Simulation summary

When trigonal MoCoGaC (space group P-3m1, No. 164) is calculated with PBEsol, the atomic volume is 12 Å3/atom.
We ran r2SCAN+D3(BJ)-ATM on orthorhombic Ce₂O₂Cl₅ (space group Cmmm, No. 65) ((010)-plane biaxial strain: -1.5%) and found that its atomic volume is 26 Å3/atom.
We ran r²SCAN on tetragonal CaCoC (space group P4/nmm, No. 129) and found that its atomic volume is 15 Å3/atom.
When tetragonal Hf₄MoSi₃ (space group I4/mcm, No. 140) is calculated with r²SCAN, the atomic volume is 17 Å3/atom.
When monoclinic TiPtTe₄ (space group P2/m, No. 10) (at 0.5 gigapascals) is calculated with r2SCAN+D3(BJ), the density of states N(E) averaged over approximately EF ± 0.2 eV is 0.514 states/eV per atom.
We ran OFR2 on tetragonal Ca₂CrO₄ (space group I4/mmm, No. 139) and found that its magnetic moment is 0.3 μB per atom.
When unstrained UGeSe (UGeTe type, I4/mmm) is measured, the ordered moment is 0.3 μB (for U). We ran LDA on UGeSe (space group I4/mmm) (+1.5% uniaxial strain along [001], other dimensions held) and found that its density of states N(E) averaged over approximately EF ± 0.2 eV is 1.857 states/eV per atom, its spin polarization ratio near the Fermi energy is 72.53 % and its maximum local spin moment is 1.630 Bohr magnetons.
As measured, unstrained Ni3B2 (phase not stated) has a density of 7.5 g/cm³ (pycnometric). We ran r²SCAN on orthorhombic Ni₃B₂ (space group Immm, No. 71) (-1% uniaxial strain parallel to [001]) and found that its a-axis lattice constant is 3.077 angstrom, its unit-cell parameter b is 4.397 angstrom, its c is 6.186 angstrom, its ρ is 7.846 g cm⁻³, its mean nearest-neighbour distance is 1.973 angstrom and its shortest center-to-vertex distance in the Ni coordination polyhedron is 2.023 angstrom.
Experiment gives C6H16ClIN2Zn (C2/c) at ambient pressure a volume of 10.90 Å³/atom (100 K, diffraction). When monoclinic C₆H₁₆ClIN₂Zn (space group C2/c, No. 15) (at 1 gigapascals) is calculated with rVV10, the atomic volume is 10 Å3/atom.
We ran HSE06 on tetragonal Sb₃Ga₂N₅ (space group I-4m2, No. 119) and found that its calculated bandgap energy is 0.0 eV.
We ran PBEsol on Hf2SnSiO8 (space group P2/m) and found that its formation energy per atom is -2.9 eV/atom.
When tetragonal AgInGa₅ (space group P4/mmm, No. 123) is calculated with PBEsol, the formation energy per atom is 0.1 eV/atom.
We ran MGGAC on monoclinic C₇H₈Se (space group P2₁, No. 4) and found that its calculated minimum direct energy gap is 3.801 eV.
When cubic MgLaYAl (space group P-43m, No. 215) is calculated with vdW-DF2, the formation energy per atom is -0.3 eV/atom.
We ran r2SCAN+D3(BJ) on C7H5Br2NO2 (space group P-1) (+1.5% uniaxial strain along [001]) and found that its first-shell Br bond distance (max.) is 1.897 angstrom.
When cubic Cs₂InBiI₆ (space group Fm-3m, No. 225) is calculated with PET-OMAD-S (machine-learned potential), the atomic volume is 47 Å3/atom.
We ran r²SCAN on cubic NaRa₂ReO₆ (space group Fm-3m, No. 225) and found that its electron effective mass m* is 0.99 m_e.
We ran MACE-MPA-0 (machine-learned potential) on tetragonal FeCo₂Ge (space group P4/mmm, No. 123) ((001)-plane biaxial strain: +0.8%) and found that its atomic volume is 12 Å3/atom.
Experimentally, BiFeO3 (R3c) has an ordered moment of 3.75 μB (R3c, for Fe). When rhombohedral BiFeO3 (space group R3c) is calculated with LMBJ, the maximum local spin moment is 4.026 Bohr magnetons.
When orthorhombic BaVMnP₂ (space group F222, No. 22) is calculated with PBEsol (remark: not the ground state), the ρ is 5.464 g cm⁻³, the mean nearest-neighbour distance is 2.496 angstrom, the a-axis lattice constant is 5.352 angstrom, the unit-cell parameter b is 13.03 angstrom and the c is 15.96 angstrom.
We ran r²SCAN on rock-salt NbC (+3.38% [110]/[001] shear strain) and found that its mean nearest-neighbour distance is 2.241 angstrom, its shortest center-to-vertex distance in the C coordination polyhedron is 2.241 angstrom and its first-shell C bond distance (max.) is 2.241 angstrom.
When tetragonal TiAg₃ (space group I4/mmm, No. 139) is calculated with r²SCAN, the density of states N(E) averaged over approximately EF ± 0.2 eV is 0.583 states/eV per atom, the mean magnitude of the group velocity on the Fermi surface is 3.527 10⁵ m/s, the spin polarization ratio near the Fermi energy is 28.37 %, the Hill-averaged shear modulus GH is 41.51 GPa, the VRH Young's modulus is 111.0 GPa and the second-order elastic constant C11 is 150.0 GPa.
We ran vdW-DF-cx on MnAl2PbO6 (space group R3) (remark: not the ground state) and found that its magnetic moment is 0.3 μB per atom.
When PbHgSe2 (space group Pmc21) is calculated with AM05, the calculated bandgap energy is 1.3 eV.